DFT results

Crystal	Space group	System	Theory	Theoretical band gap [eV]	experimental value
RuIrNi₂Al₄	#25	-	PBEsol+DMFT	0.00	-
LaNaOSe	P4/nmm	-	hybrid DFT (HSE06)	3.71	-
ordered Ta₀.₅Nb₀.₅Bi	#25	+2% biaxial strain in the (010) plane	rev-vdW-DF2	0.00	-
GaAl3As3Sb	P3m1	-	B3PW91	1.28	-
SrZrPd₂	#123	-1.5% biaxial strain in the (001) plane	rev-vdW-DF2	0.00	-
Cu2Al3	P-3m1	-	r²SCAN-L	0.00	-
Ru₆GeSi₂	#189	-	HISS	0.00	-
ZrTaC	#11	-	hybrid DFT (HSE06)	0.00	-
TiSnPtS₆	#156	-	optB88-vdW	0.24	-
Sn₂CN₄	#41	+2.4% uniaxial strain along [001], other dimensions held	DFT (r2SCAN)	1.97	-
AlSCl	P3m1	-	HSE06+D3	4.97	-
TiNbNi₈Ga₂	#2	-	hybrid DFT (HSE06)	0.00	-
Y₃AuAl₃Ge₂	#189	-	optB88-vdW	0.00	-
KTlAu₄Nb₂S₈	#6	-	DFT (r2SCAN)	1.51	-
NbRu	#65	-	r²SCAN-L	0.00	-
B2 RuAl	Pm-3m	-4.5% uniaxial strain along [111]	WC	0.00	unstrained RuAl (Pm-3m): band gap = 0 eV (metallic, no gap)
Sr₂BiSbO₆	#148	-	hybrid DFT (HSE06)	3.34	-
ScGa₃Se₂Te₄	#160	-	hybrid DFT (HSE06)	0.00	-
Pt₃Se₂	#155	-	BLYP	0.00	-
AlGa₁₁	#8	-	hybrid DFT (HSE06)	0.00	-
Sr2CaPbTe4	P2/m	-	hybrid DFT (HSE06)	2.77	-
Ca₂PbCl₆	#12	on the lattice of Ca2PbBr6	hybrid DFT (HSE06)	4.95	-
Cd₄Cl₃FAt₄	#121	-	BEEF-vdW	0.44	-
NaSr2InBr6	R3	-	hybrid DFT (HSE06)	4.20	-
Ca₄PBiCl₂	#10	-	hybrid DFT (HSE06)	1.15	-
ordered HgSe₀.₂Te₀.₈	#160	-	hybrid DFT (HSE06)	0.00	-
Ru₃Sb	#194	-	MS-B86bl	0.00	-
MgPd₂	#227	-	hybrid DFT (HSE06)	0.00	-
LiCd₂GaO₄	#121	on the lattice of LiZn2GaO4	HISS	3.50	-
ordered AgTe₀.₂₅S₁.₇₅	#1	-	DFT-PBEsol	1.04	-
Hf₃TiIn	#44	-	TPSS	0.00	-
Hf₃Cu₂Zn	#123	-	AM05	0.00	-